Computed values

crystal & symmetry & functional & result & measured \\
\hline
ZrI3 & Pmmn & r²SCAN-L & cell volume per atom 41.4 Å3/atom & ZrI3 (P63/mcm): volume 37.78 Å³/atom (diffraction) \\
IrGe & Pnma, No. 62 & AM05 & heat of formation -0.32 eV per atom & formation enthalpy -66.21 kJ/mol, or -0.3431 eV/atom (direct synthesis calorimetry) \\